{"compound": "Ar2K3F3", "space_group": "Immm", "method": "r²SCAN+rVV10", "magnetic moment [μB per atom]": 0.00}
{"compound": "tetragonal Ag2ClCs2Te2", "space_group": "I4/mmm", "method": "r2SCAN meta-GGA", "density [g/cm³]": 5.40, "energy above competing phases [meV/atom]": 32, "cohesive energy [eV/atom]": 2.85, "states at Fermi level [per eV per atom]": 0.31}
{"compound": "K5Na3O4", "space_group": "P-42m", "method": "HSE06 hybrid DFT", "formation energy [eV per atom]": -1.00}
{"compound": "tetragonal Ba2F2Fe2OTe2", "space_group": "I4/mmm", "method": "r2SCAN meta-GGA", "volume [Å³ per atom]": 21.4}
{"compound": "BaMn2O8", "space_group": "Fddd", "method": "r²SCAN+U", "magnetic moment [μB per atom]": 0.00}
{"compound": "monoclinic CuPSe4", "space_group": "C2/c", "method": "r2SCAN meta-GGA", "magnetic moment [μB per atom]": 0.00}
{"compound": "half-Heusler BiNiSc", "space_group": "F-43m", "method": "r²SCAN+rVV10", "formation energy [eV per atom]": -0.71}
{"compound": "cubic F6Rb2Si", "space_group": "Fm-3m", "method": "r²SCAN+rVV10, at 300 K with vibrations", "volume at 300 K with vibrations by r2SCAN [Å³ per atom]": 16.55}
{"compound": "tetragonal BaCo2CsO6", "space_group": "P4/nmm", "method": "r2SCAN meta-GGA", "magnetic moment [μB per atom]": 0.74}
{"compound": "rhombohedral Br15La2Tl3", "space_group": "R32", "method": "r2SCAN meta-GGA", "formation energy [eV per atom]": -1.23}
{"compound": "rhombohedral Cr2O6ScV", "space_group": "R3", "method": "r²SCAN+rVV10", "largest atomic moment [μB]": 2.41, "magnetisation [T]": 0.00, "lead of parallel spins over the best other order [meV per magnetic atom]": -25}
{"compound": "Lu2O3", "space_group": "P-4m2", "method": "r2SCAN meta-GGA", "formation energy [eV per atom]": -3.54, "observed": "Lu2O3 (Ia-3): formation enthalpy = -1878 kJ/mol (298 K)"}
{"compound": "rhombohedral InS2Tl", "space_group": "R-3m", "method": "r2SCAN meta-GGA", "formation energy [eV per atom]": -0.70}
{"compound": "Sr2Pd3Si5", "space_group": "Ibam", "method": "r2SCAN meta-GGA", "formation energy [eV per atom]": -0.66}
{"compound": "KF", "space_group": "Fm-3m", "method": "HSE06 hybrid DFT", "calculated least direct gap [eV]": 8.10, "density [g/cm³]": 2.49, "observed": "optical gap = 9.8 eV (lowest absorption peak), density = 2.48 g/cm³ (NaCl type, 293 K)"}
{"compound": "orthorhombic Ba3Li4N6Ti2", "space_group": "Pnnm", "method": "r²SCANh", "formation energy [eV per atom]": -1.00}
{"compound": "orthorhombic BiSbTi6", "space_group": "Pmna", "method": "DFT (PBE)", "magnetic moment [μB per atom]": 0.00}
{"compound": "tetragonal Al4CoGe2Sc2", "space_group": "I4/mmm", "method": "r2SCAN meta-GGA", "volume [Å³ per atom]": 16.8}
{"compound": "GdCuS2", "space_group": "P21/c", "method": "DFT (PBE)", "density [g/cm³]": 6.17, "energy above competing phases [meV/atom]": -16, "cohesive energy [eV/atom]": 4.73}
{"compound": "triclinic As2Rb6Te7", "space_group": "P-1", "method": "HSE06 hybrid DFT", "calculated band gap [eV]": 0.89}
{"compound": "tetragonal F4FeMn", "space_group": "I41md", "method": "r²SCAN+U", "calculated band gap [eV]": 2.92}
{"compound": "hexagonal Cu3La2NaP3", "space_group": "P63/mcm", "method": "r2SCAN meta-GGA", "magnetic moment [μB per atom]": 0.00}
{"compound": "Sr2Mn3As2O2", "space_group": "I4/mmm", "method": "r2SCAN meta-GGA", "density [g/cm³]": 5.45, "energy above competing phases [meV/atom]": -48, "cohesive energy [eV/atom]": 4.41, "states at Fermi level [per eV per atom]": 0.27}
{"compound": "monoclinic Cr2S4Ti", "space_group": "Cm", "method": "r2SCAN meta-GGA", "mean voltage with Li down to 0.05 V [V]": 1.19, "capacity for Li down to 0.05 V [mAh/g]": 765, "change of volume with Li down to 0.05 V [%]": 90}
{"compound": "monoclinic CaF5NaV", "space_group": "C2/m", "method": "r²SCAN+U", "lead of parallel spins over the best other order [meV per magnetic atom]": -51}
{"compound": "trigonal AgIn3Sm2", "space_group": "P3m1", "method": "r2SCAN meta-GGA", "formation energy [eV per atom]": -0.60}
{"compound": "monoclinic CrK4MoO8", "space_group": "P21/m", "method": "G₀W₀@r²SCAN, before the exciton", "calculated band gap by G0W0, before the exciton [eV]": 6.19}
{"compound": "hexagonal Cl6K2Ni", "space_group": "P63mc", "method": "r²SCAN+rVV10", "volume [Å³ per atom]": 23.5}
{"compound": "La2GaAlO6", "space_group": "R-3", "method": "DD-r²SCANH with spin-orbit coupling", "excess of the least direct gap over the band gap by DD-r2SCANH [eV]": 0.05}
{"compound": "CuNiO(PO4)", "space_group": "C2/c", "method": "a study of an altermagnet's splitting in HSE06 (with r²SCAN's k-mesh correction)", "remark": "from a coarse k-mesh", "mean altermagnetic splitting in HSE06 [eV]": 0.048}
{"compound": "trigonal Cu2Hf3P4", "space_group": "P-3m1", "method": "r2SCAN meta-GGA", "shear modulus [GPa]": 77, "Young's modulus [GPa]": 197}
{"compound": "tetragonal AgCoF6Li", "space_group": "P42nm", "method": "a study of an altermagnet's splitting in HSE06 (with r²SCAN's k-mesh correction)", "remark": "from a coarse k-mesh", "mean altermagnetic splitting in HSE06 [eV]": 0.050}